When VIrCo in P6_3/mmc (-1.5% isotropic strain within the (0001) plane) is calculated with DFT-LDA, the volume is 12 Å³/atom. We ran GGA-PBEsol on Na2Mg2SbBi in P4mm and found that its volume is 28 Å³/atom. When ordered Sn0.6Ge0.1Si0.3 in R3m is calculated with r²SCAN, the volume is 29 Å³/atom. We ran PET-OMat-S (machine-learned potential) on In3Al2N3Sb2 in R3m and found that its volume is 20 Å³/atom. We ran HSE12s on Ta5Nb in Cmmm and found that its volume is 18 Å³/atom. When Ti3Mo3Au2 in R32 is calculated with PET-MAD-S 1.6 (machine-learned potential), the volume is 16 Å³/atom. When Ta3Cu in P4/mmm is calculated with PET-OMat-S (machine-learned potential), the volume is 17 Å³/atom. When NbMoSe2Te2 in P3m1 is calculated with vdW-DF (remark: doubtful), the volume is 27 Å³/atom. When In4P2NSb in P3m1 is calculated with GGA-PBEsol, the volume is 25 Å³/atom. When InGaZnO4 in R3m (+2% biaxial strain in the (0001) plane) is calculated with r2SCAN+D4, the volume is 12 Å³/atom. We ran mBEEF on CaYS2 in P6_3/mmc and found that its volume is 22 Å³/atom. When Mo in Im-3m (+1.6% biaxial strain in the (110) plane) is calculated with GGA-PBEsol, the volume is 16 Å³/atom. Measurements on unstrained Mo (Im-3m) find a volume of 15.59 Å³/atom (diffraction). We ran CHGNet 0.3.0 (machine-learned potential) on rutile-type RuO2 (+1.5% uniaxial deformation along [100]) and found that its volume is 11 Å³/atom. Experimentally, unstrained RuO2 (P42/mnm) has a volume of 10.45 Å³/atom (diffraction). We ran PET-MAD-S 1.6 (machine-learned potential) on ZnSiAs2 in R3m (+1% isotropic strain within the (11-20) plane) and found that its volume is 22 Å³/atom. We ran GGA-PBEsol on Ta3W2Nb in P4/mmm and found that its volume is 17 Å³/atom. We ran MACE-MPA-0 (machine-learned potential) on Nb4N5 in I4/m (-0.75% uniaxial deformation along [100]) and found that its volume is 11 Å³/atom. In the lab, unstrained Nb4N5 (I4/m) shows a volume of 11.28 Å³/atom (diffraction).